- trigonal Zn4SSeTe2 (space group P3m1, no. 156): PBE formation energy -0.57 eV/atom
- Sn3Ge2C9 (space group R3m): r2SCAN density of states within about 0.4 eV of the Fermi level 0.109 states/eV per atom
- tetragonal YLuAl2O6 (space group I-42m, no. 121), P = 20 GPa: PBE change in volume -8.156 %
- hexagonal MoReS4 (space group P-6m2, no. 187), P = 1 GPa: PBE net magnetic moment 0.09 μB/atom
- Ga2AlP3 (space group Cmc21), Cmc21 order with 56% unlike pairs: MACE-MPA-0 (machine-learned potential) formation energy -0.49 eV/atom
- trigonal CoPt2Ni (space group P3m1, no. 156): LDA density of states within about 0.2 eV of the Fermi level 1.197 states/eV per atom, mean Fermi velocity 3.139 10⁵ m/s, spin polarisation near the Fermi level -64.76 %, largest spin moment on one atom 1.900 μB
- Hf2Ti3N5 (space group C2/m), -1.6% biaxial strain in the (001) plane: PBEsol lattice constant a 9.991 Å, lattice constant b 3.023 Å, lattice constant c 7.567 Å, density 9.496 g/cm³, mean distance to the nearest neighbour 2.114 Å, shortest distance from Ti to its first shell of neighbours 2.086 Å
- monoclinic RuCo3Ge2Si2 (space group Cm, no. 8): PBE calculated band gap 0.00 eV
- nitratine (NaNO3) (space group R-3c, no. 167), biaxially strained by -1.5% in the (11-20) plane: PBE strain normal to the (11-20) plane 0.984 %
- TiO2 (space group P3121): GFN1-xTB (tight binding) calculated band gap 3.13 eV; vs observed: TiO2 (anatase, I41/amd): band gap 3.2 eV
- 2H-VSe2: PBE+D3(BJ) volume 19.2 Å³/atom
- Ni2GeSi (space group P21/m), +2.4% uniaxial strain along [100]: LDA density of states within about 0.2 eV of the Fermi level 0.301 states/eV per atom
- tetragonal Mn2CoPt (space group P4/mmm, no. 123): SevenNet-l3i5 (machine-learned potential) lowest optical phonon at the zone centre (negative if imaginary) 139.2 cm⁻¹
- rock salt LiCl (space group Fm-3m, no. 225): PBE volume 17.1 Å³/atom; vs observed: volume 17.00 Å³/atom (diffraction)
- hexagonal VWS4 (space group P-6m2, no. 187): MS2 density of states within about 0.2 eV of the Fermi level 0.151 states/eV per atom, spin polarisation near the Fermi level -54.19 %, largest spin moment on one atom 0.818 μB
- Sr2CuO2I2, nanosheet, -0.5% equibiaxial in-plane strain: PBE+D3(BJ) energy relative to the unstrained cell 0.500 meV/atom, mean in-plane stress, positive in tension -0.703 N/m
- NbRuCo (space group Imma), +2% biaxial strain in the (100) plane, other dimensions held: PET-OMat-S (machine-learned potential) energy relative to the unstrained cell 17.63 meV/atom, mean in-plane stress, positive in tension 9.316 GPa
- monoclinic VW4Ge3Si7 (space group Cm, no. 8), biaxially strained by -3.6% in the (100) plane: PBE density of states within about 0.4 eV of the Fermi level 0.229 states/eV per atom
- cubic AlScO3 (space group Pm-3m, no. 221): MACE-MPA-0 (machine-learned potential) bulk modulus 216 GPa; vs observed: AlScO3 (Pnma): bulk modulus 218 GPa (isothermal equation of state from diffraction to 5.2 GPa)
- cubic SnTiO3 (space group Pm-3m): r2SCAN volume 12.0 Å³/atom
- tetragonal Ge2SiN4 (space group I-42d, no. 122), biaxially strained by -3.6% in the (001) plane, cell otherwise fixed: PET-OMat-S (machine-learned potential) energy relative to the unstrained cell 42.92 meV/atom, mean in-plane stress, positive in tension -18.30 GPa
- monoclinic SiO2 (space group C2/c, no. 15), biaxially strained by -1.6% in the (010) plane: AM05 volume 15.2 Å³/atom; vs observed: unstrained SiO2 (C2/c): volume 17.22 Å³/atom (diffraction)
- tetragonal SrCaSn2O6 (space group P4/mmm, no. 123): PW91 mean electron effective mass 0.19 m_e
- rhombohedral In7As6Sb (space group R3m, no. 160): PBEsol volume 29.1 Å³/atom